Simulation summary

When neutral Va_O in La8Sc7HfO24 (space group P-1) is calculated with DFT (r2SCAN), the ΔM_tot per vacancy is 1.97 Bohr magnetons.

We ran DFT (r2SCAN) on ScHfN (space group P3m1) and found that its highest magnetic moment on any atom is 0.11 Bohr magnetons, its saturation magnetisation μ_0M_s is 0.08 T and its modulus of the electron spin polarization P(EF) is 55 %.

When TiRh2Cu (space group P42/mmc) is calculated with DFT (r2SCAN), the bulk modulus K is 222 GPa.

We ran r2SCAN+rVV10 on SnAs (space group C2/m) and found that its E_form is -0.08 eV atom⁻¹.

When AlGeS3 (space group R-3) is calculated with hybrid DFT (HSE06), the calculated Eg (direct) is 3.01 eV.

We ran DFT (r2SCAN) on CoGa2N3 (space group P-4m2) and found that its crystal density is 6.10 g cm⁻³, its decomposition energy ΔEd (compound minus competing phases) is 112 meV per atom, its atomization energy per atom is 4.45 eV atom⁻¹ and its DOS at EF is 0.26 per eV per atom.

We ran r2SCAN+rVV10 on spinel CdIn2Se4 (space group Fd-3m) and found that its calculated electronic band gap is 0.77 eV. Experiment gives CdIn2Se4 (P-42m) a band gap of 1.55 eV (photocurrent spectral response in a photoelectrochemical cell).

We ran r2SCAN+U on LiCuO2 (space group P-4m2) and found that its calculated Eg (direct) is 1.18 eV.

When GeSi4 (space group P41212) is calculated with hybrid DFT (HSE06), the calculated electronic band gap is 1.84 eV. Experimentally, Si0.8Ge0.2 (alloy, amorphous) has an optical gap of 1.62 eV (film, hydrogenated (a-Si1-xGex:H), glow discharge).

When MgCu4In (space group F-43m) is calculated with DFT (r2SCAN), the E_form is -0.12 eV atom⁻¹.

We ran r2SCAN+rVV10 on a (11-1)-oriented surface of Zr6VBr11 (space group P-1) and found that its surface energy is 0.21 J/m².

When Hf3Rh4Si4 (space group Immm) is calculated with DFT (r2SCAN), the crystal density is 10.41 g cm⁻³, the decomposition energy ΔEd (compound minus competing phases) is 26 meV per atom, the atomization energy per atom is 6.46 eV atom⁻¹ and the DOS at EF is 0.45 per eV per atom.

When LaTiSbO6 (space group P2/m) is calculated with DFT (r2SCAN), the bulk modulus K is 140 GPa.

We ran DFT (r2SCAN) on BiIrO4 (space group P21/c) and found that its crystal density is 10.20 g cm⁻³, its decomposition energy ΔEd (compound minus competing phases) is 28 meV per atom, its atomization energy per atom is 4.48 eV atom⁻¹ and its DOS at EF is 0.44 per eV per atom.

When Pd3Cu2S (space group P4132) is calculated with hybrid DFT (HSE06), the calculated electronic band gap is 0.00 eV.

We ran r2SCAN+D4 on Y2SiTe4 (space group R-3m) and found that its E_form is -1.03 eV atom⁻¹.